DFT results

Formula; Space group; Case; Method; Calculated max. energy gap near EF [eV]; Calculated occupied-unoccupied gap [eV]; measured
GaIn2ScN4; R3m; -; revPBE0; 3.038; 3.038; -
CdCs3Br5; I4/mcm; Zn-on-Cd substitution, 1 in 4; PBEsol+D3(BJ); 3.137; 3.137; -
Cd4Zn3S4Se3; R3m; -; HSE06; 1.736; 1.736; -
ScYCSe; R3m; -; GW (G0W0@r2SCAN); 0.680; 0.680; -
CuSc4YS8; R3m; -; HSE12; 2.498; 2.498; -
Al6GaNP6; Cm; Si-on-P substitution (site 5 of 6), 1 in 18; HSE06; 0.862; 0.000; -
Al3GaMg2O8; R3m; F-on-O substitution (next to 3 Al and 1 Mg), 1 in 32; HSE06; 5.141; 0.000; -
Ca2SeTe; P4/mmm; -; MS-PBEl; 2.154; 2.154; -
fergusonite TaYO4; C2/c; Mn-on-Ta substitution, 1 in 4; mBJ; 2.832; 2.832; undoped TaYO4 (C2/c): band gap 5.0 eV (transmittance)
Hf3N2O3; Cmc2_1; C-on-N substitution (3-fold site), 1 in 8; MS1; 1.757; 1.060; -
In3AlN4; Pc; -; HSE06; 1.499; 1.499; -
Zn3BeTe4; P3m1; Al-on-Be substitution, 1 in 4; HSEsol; 1.333; 0.000; -